Calculated properties

crystal	space group	system	functional	remark	result	experimental value
RbSbTe<sub>2</sub>	No. 160	-	HSE	-	computed band gap 1.06 eV	-
Ca<sub>2</sub>Rh<sub>3</sub>As	No. 166	ε<sub>biax</sub> = -0.5% in the (0001) plane	r²SCAN	-	lowest optical phonon at the zone centre (negative if imaginary) 93.59 cm⁻¹	-
Mg<sub>3</sub>SSe<sub>2</sub>	No. 71	-	PET-OMAD-S (machine-learned potential)	-	shear modulus (Hill average) 44.74 GPa; Young's modulus (Hill average) 109.1 GPa; Poisson's ratio (Hill average) 0.220; longitudinal speed of sound in a polycrystal 5.740 km/s; transverse speed of sound in a polycrystal 3.440 km/s; elastic Debye temperature 422.8 K	-
ZrZnGa	No. 216	in the ZrCuGa lattice	rMS-RPBEl	-	density of states within about 0.2 eV of the Fermi level 0.488 states/eV per atom; mean Fermi velocity 5.249 10⁵ m/s	-
Ir<sub>3</sub>Pd	No. 166	-	HSE	-	density of states within about 0.2 eV of the Fermi level 0.759 states/eV per atom; mean Fermi velocity 6.553 10⁵ m/s	-
zinc hexafluorostannate	No. 225	-	LAK	-	electron effective mass 0.46 m_e	-
YCuAl	No. 189	-	HSE03+SOC	-	density of states within about 0.2 eV of the Fermi level 0.419 states/eV per atom	-
NaSbTe2	R-3m	-	HSE	-	computed smallest direct gap 1.528 eV	NaSbTe2 (alloy, Fm-3m): band gap = 0.47 eV
RuPd<sub>2</sub>NiGe<sub>2</sub>	No. 115	under uniaxial strain of +0.5% in the [001] direction	r²SCAN	-	lattice constant a 3.669 Å; lattice constant c 6.422 Å; density 9.947 g/cm³; mean distance to the nearest neighbour 2.431 Å; shortest distance from Ru to its first shell of neighbours 2.422 Å; longest distance from Ru to its first shell of neighbours 2.594 Å	-
Al<sub>3</sub>AsSb<sub>2</sub>	No. 119	ε<sub>biax</sub> = -3.6% in the (001) plane	DD-RSH-CAM	-	computed band gap 1.39 eV	-
HfIr2Ga	I4/mmm	-	GGA-PBEsol	-	lowest optical phonon at the zone centre (negative if imaginary) 125.1 cm⁻¹	-
GaAl<sub>2</sub>P<sub>2</sub>Sb	No. 156	-	WC	doubtful: the gap is so narrow that the bands may be crossed or inverted	computed band gap 0.13 eV	-
CsNa2ScCl6	R3	-	HISS	-	computed band gap 6.48 eV	-
In3Al2P2As3	R3m	+1% biaxial strain in the (0001) plane	GGA-PBEsol	-	energy relative to the unstrained cell 2.096 meV/atom; mean in-plane stress, positive in tension 1.333 GPa	-
SnSTe	No. 166	-	rev-vdW-DF2	-	density of states within about 0.2 eV of the Fermi level 0.327 states/eV per atom	-
CuGeAsS	No. 160	-	PET-MAD-S 1.6 (machine-learned potential)	-	volume 20.2 Å³/atom	-